Computed values

hexagonal Hf₃Zr₃GaBi₂ in P6̄2m, No. 189 / MS1 / volume: 22.0 Å³/atom
hexagonal Y₃Au₅ in P6̄2m, No. 189 / PET-OMat-S (machine-learned potential) / volume: 22.5 Å³/atom
Au2As2SeS in Pc / HSE06+D3 / volume: 22.7 Å³/atom
monoclinic ordered GaTe₀.₆₂₅Se₀.₃₇₅ in Pm, No. 6 / r2SCAN+D3(BJ) / volume: 28.3 Å³/atom
tetragonal Ta₂Co₂AlSb in I4̄2d, No. 122 / DFT-r2SCAN / volume: 16.4 Å³/atom
trigonal ZrW₂Mo₃N₆ in P312, No. 149 / MS-PBEl / volume: 10.4 Å³/atom
rhombohedral ordered In₀.₅Al₀.₅As₀.₅Sb₀.₅ in R3m, No. 160 / SevenNet-0+D3(BJ) (machine-learned potential) / volume: 28.6 Å³/atom
monoclinic ZrGeSi₂O₈ in Pm, No. 6 / rigid-ion Morse (force field) / volume: 9.7 Å³/atom
cubic Co₄InS₈ in F4̄3m, No. 216 / DFT-PBEsol / volume: 17.2 Å³/atom
hexagonal ZrNiGa in P6̄2m, No. 189 / DFT-r2SCAN / volume: 15.5 Å³/atom
L12 ZrPt₃ in Pm3̄m, No. 221 / DFT-PBEsol / volume: 16.0 Å³/atom; vs measured: volume = 15.88 Å³/atom (diffraction)
tetragonal Sc₄Pd₄SnPb in P4/m, No. 83 / DFT-r2SCAN / volume: 19.2 Å³/atom